{"formula": "cubic SrMn7O12", "xc": "PBEsol+DMFT at 600 K, paramagnetic", "largest unscreened (instantaneous) local moment along one axis within DMFT [μ_B]": 4.03, "largest long-lived local moment of the paramagnet along a single axis from dynamical mean-field theory [μ_B]": 4.0, "gap in the paramagnetic DMFT spectral function [eV]": 0.0}
{"formula": "Li2Fe3SbO8", "sg": "P6_3mc, hexagonal", "xc": "PBEsol+DMFT at 600 K, paramagnetic", "largest unscreened (instantaneous) local moment along one axis within DMFT [μ_B]": 4.74, "largest long-lived local moment of the paramagnet along a single axis from dynamical mean-field theory [μ_B]": 4.7, "Eg (DMFT, paramagnetic) [eV]": 3.1}
{"formula": "CsCr(CO3)2", "sg": "R-3, rhombohedral", "xc": "PBEsol+DMFT at 600 K, paramagnetic", "largest unscreened (instantaneous) local moment along one axis within DMFT [μ_B]": 3.09, "largest long-lived local moment of the paramagnet along a single axis from dynamical mean-field theory [μ_B]": 3.0, "Eg (DMFT, paramagnetic) [eV]": 2.6}
{"formula": "Li2NiMn3O8", "sg": "R-3m, rhombohedral", "xc": "PBEsol+DMFT at 600 K, paramagnetic", "largest unscreened (instantaneous) local moment along one axis within DMFT [μ_B]": 3.15, "largest long-lived local moment of the paramagnet along a single axis from dynamical mean-field theory [μ_B]": 3.0, "Eg (DMFT, paramagnetic) [eV]": 2.1}
{"formula": "ilmenite-type MnGeO3", "sg": "R-3", "xc": "PBEsol+DMFT at 600 K, paramagnetic", "largest unscreened (instantaneous) local moment along one axis within DMFT [μ_B]": 4.87, "largest long-lived local moment of the paramagnet along a single axis from dynamical mean-field theory [μ_B]": 4.9, "Eg (DMFT, paramagnetic) [eV]": 3.8}
{"formula": "orthorhombic yttrium manganite", "sg": "Pnma, orthorhombic", "experiment": "YMnO3 (hexagonal, P63cm): optical gap 1.28 eV (single crystal, 298 K, absorption edge)", "xc": "PBEsol+DMFT at 600 K, paramagnetic", "largest unscreened (instantaneous) local moment along one axis within DMFT [μ_B]": 3.97, "largest long-lived local moment of the paramagnet along a single axis from dynamical mean-field theory [μ_B]": 3.9, "Eg (DMFT, paramagnetic) [eV]": 1.3}
{"formula": "orthorhombic LuFeO3", "sg": "Pnma, orthorhombic", "experiment": "optical gap 2.06 eV (orthorhombic perovskite, powder, UV-visible absorbance)", "xc": "PBEsol+DMFT at 600 K, paramagnetic", "largest unscreened (instantaneous) local moment along one axis within DMFT [μ_B]": 4.69, "largest long-lived local moment of the paramagnet along a single axis from dynamical mean-field theory [μ_B]": 4.7, "Eg (DMFT, paramagnetic) [eV]": 3.2}
{"formula": "TiMoBr2Cl4", "sg": "P2/c, monoclinic", "xc": "PBEsol+DMFT at 600 K, paramagnetic", "largest unscreened (instantaneous) local moment along one axis within DMFT [μ_B]": 3.03, "largest long-lived local moment of the paramagnet along a single axis from dynamical mean-field theory [μ_B]": 2.8, "Eg (DMFT, paramagnetic) [eV]": 0.9}
{"formula": "hexagonal perovskite rubidium nickel chloride", "xc": "PBEsol+DMFT at 600 K, paramagnetic", "largest unscreened (instantaneous) local moment along one axis within DMFT [μ_B]": 1.90, "largest long-lived local moment of the paramagnet along a single axis from dynamical mean-field theory [μ_B]": 1.9, "Eg (DMFT, paramagnetic) [eV]": 4.5}
{"formula": "Li2Cr3NbO8", "sg": "P6_3mc, hexagonal", "xc": "PBEsol+DMFT at 600 K, paramagnetic", "largest unscreened (instantaneous) local moment along one axis within DMFT [μ_B]": 3.05, "largest long-lived local moment of the paramagnet along a single axis from dynamical mean-field theory [μ_B]": 2.9, "Eg (DMFT, paramagnetic) [eV]": 2.4}
{"formula": "Sr2CoO3Cl", "sg": "P4/nmm, tetragonal", "xc": "PBEsol+DMFT at 600 K, paramagnetic", "largest unscreened (instantaneous) local moment along one axis within DMFT [μ_B]": 3.71, "largest long-lived local moment of the paramagnet along a single axis from dynamical mean-field theory [μ_B]": 3.7, "Eg (DMFT, paramagnetic) [eV]": 2.5}
{"formula": "CrSBr", "sg": "Pmmn", "experiment": "band gap 1.54 eV (FeOCl-type layered, scanning tunnelling spectroscopy)", "xc": "PBEsol+DMFT at 600 K, paramagnetic", "largest unscreened (instantaneous) local moment along one axis within DMFT [μ_B]": 3.32, "largest long-lived local moment of the paramagnet along a single axis from dynamical mean-field theory [μ_B]": 3.1, "Eg (DMFT, paramagnetic) [eV]": 1.1}
{"formula": "KLiNi2O4", "sg": "Cmcm, orthorhombic", "xc": "PBEsol+DMFT at 600 K, paramagnetic", "largest unscreened (instantaneous) local moment along one axis within DMFT [μ_B]": 1.35, "largest long-lived local moment of the paramagnet along a single axis from dynamical mean-field theory [μ_B]": 1.0}
{"formula": "TlCrO3", "sg": "Pnma, orthorhombic", "xc": "PBEsol+DMFT at 600 K, paramagnetic", "largest unscreened (instantaneous) local moment along one axis within DMFT [μ_B]": 3.05, "largest long-lived local moment of the paramagnet along a single axis from dynamical mean-field theory [μ_B]": 2.9, "Eg (DMFT, paramagnetic) [eV]": 0.5}
{"formula": "BaCaFe4O8", "sg": "P-31m, trigonal", "xc": "PBEsol+DMFT at 600 K, paramagnetic", "largest unscreened (instantaneous) local moment along one axis within DMFT [μ_B]": 4.67, "largest long-lived local moment of the paramagnet along a single axis from dynamical mean-field theory [μ_B]": 4.6, "Eg (DMFT, paramagnetic) [eV]": 3.7}
{"formula": "Li4Mn3CrO8", "sg": "C2/m, monoclinic", "xc": "PBEsol+DMFT at 600 K, paramagnetic", "largest unscreened (instantaneous) local moment along one axis within DMFT [μ_B]": 3.96, "largest long-lived local moment of the paramagnet along a single axis from dynamical mean-field theory [μ_B]": 3.9, "Eg (DMFT, paramagnetic) [eV]": 2.1}
{"formula": "iron vanadate", "sg": "Cmcm, orthorhombic", "experiment": "FeVO4 (phase I, P-1): band gap 2.1 eV", "xc": "PBEsol+DMFT at 600 K, paramagnetic", "largest unscreened (instantaneous) local moment along one axis within DMFT [μ_B]": 4.71, "largest long-lived local moment of the paramagnet along a single axis from dynamical mean-field theory [μ_B]": 4.7, "Eg (DMFT, paramagnetic) [eV]": 2.5}
{"formula": "spinel Lu2MnSe4", "xc": "PBEsol+DMFT at 600 K, paramagnetic", "largest unscreened (instantaneous) local moment along one axis within DMFT [μ_B]": 4.82, "largest long-lived local moment of the paramagnet along a single axis from dynamical mean-field theory [μ_B]": 4.8, "Eg (DMFT, paramagnetic) [eV]": 1.8}
{"formula": "double perovskite Ca2CoTeO6", "xc": "PBEsol+DMFT at 600 K, paramagnetic", "largest unscreened (instantaneous) local moment along one axis within DMFT [μ_B]": 2.88, "largest long-lived local moment of the paramagnet along a single axis from dynamical mean-field theory [μ_B]": 2.9, "Eg (DMFT, paramagnetic) [eV]": 2.2}
{"formula": "nickel phosphorus triselenide", "sg": "C2/m, monoclinic", "experiment": "optical gap 1.2 eV", "xc": "PBEsol+DMFT at 600 K, paramagnetic", "largest unscreened (instantaneous) local moment along one axis within DMFT [μ_B]": 1.84, "largest long-lived local moment of the paramagnet along a single axis from dynamical mean-field theory [μ_B]": 1.8, "Eg (DMFT, paramagnetic) [eV]": 1.6}
{"formula": "MnTi2GeO6", "sg": "R3, rhombohedral", "xc": "PBEsol+DMFT at 600 K, paramagnetic", "largest unscreened (instantaneous) local moment along one axis within DMFT [μ_B]": 4.86, "largest long-lived local moment of the paramagnet along a single axis from dynamical mean-field theory [μ_B]": 4.8}
{"formula": "chromium(III) chloride", "sg": "C2/m, monoclinic", "experiment": "optical gap 3.1 eV (monoclinic layered, optical transmission)", "xc": "PBEsol+DMFT at 600 K, paramagnetic", "largest unscreened (instantaneous) local moment along one axis within DMFT [μ_B]": 3.21, "largest long-lived local moment of the paramagnet along a single axis from dynamical mean-field theory [μ_B]": 3.0, "Eg (DMFT, paramagnetic) [eV]": 2.1}
{"formula": "tetragonal Ruddlesden–Popper Ca3Mn2O7", "experiment": "Ca3Mn2O7 (Cmc21): band gap 1.29 eV (polycrystal, 295 K, diffuse reflectance)", "xc": "PBEsol+DMFT at 600 K, paramagnetic", "largest unscreened (instantaneous) local moment along one axis within DMFT [μ_B]": 3.09, "largest long-lived local moment of the paramagnet along a single axis from dynamical mean-field theory [μ_B]": 2.9, "Eg (DMFT, paramagnetic) [eV]": 1.8}